{"formula": "WO3", "sg": "P4/nmm", "xc": "revPBE", "calculated band gap [eV]": 0.6, "measured": "WO3 (monoclinic, P21/c): band gap 2.8 eV"}
{"formula": "zinc-blende AlP", "xc": "GW (G₀W₀@LDA)", "calculated band gap [eV]": 2.4, "measured": "band gap 2.43 eV (zincblende, 300 K, indirect)"}
{"formula": "Ti4S5TeSe2", "sg": "Cm, monoclinic", "case": "in the Sn4S5TeSe2 lattice", "xc": "r2SCAN", "remark": "doubtful: a control may not isolate what it is meant to, or may not be quite as described", "calculated band gap [eV]": 0.2}
{"formula": "In3PAs2", "sg": "Imm2, orthorhombic", "xc": "WC", "calculated band gap [eV]": 0.0, "measured": "In3PAs2 (alloy, F-43m): band gap 0.7 eV (0 K, transmission edge and photoluminescence)"}
{"formula": "Sr2CrCoO6", "sg": "P4/mmm, tetragonal", "xc": "PBE", "calculated band gap [eV]": 0.0}
{"formula": "TiSi3O8", "sg": "P3", "xc": "LDA", "calculated band gap [eV]": 4.3}
{"formula": "CrNiSb", "sg": "P-62m, hexagonal", "case": "biaxially strained by +0.5% in the (0001) plane", "xc": "PBEsol", "calculated band gap [eV]": 0.0}
{"formula": "ordered CrP0.5As0.5", "sg": "Pmn21, orthorhombic", "case": "+3% uniaxial strain parallel to [010]", "xc": "LDA", "calculated band gap [eV]": 0.0}
{"formula": "Zn3SSeTe", "sg": "P3m1", "case": "-1.5% biaxial strain in the (0001) plane, other dimensions held", "xc": "PBEsol+D3", "calculated band gap [eV]": 0.3}
{"formula": "half-Heusler HfNiSi", "case": "under biaxial strain of +3% in the (001) plane, other dimensions fixed", "xc": "r2SCAN", "calculated band gap [eV]": 0.6}
{"formula": "Sn3GeSi2N8", "sg": "Pm, monoclinic", "xc": "HSE06@PBE", "calculated band gap [eV]": 2.3}
{"formula": "Ti2TaNbSi8", "sg": "Cm", "case": "+1% uniaxial strain along [001]", "xc": "PBE", "calculated band gap [eV]": 0.0}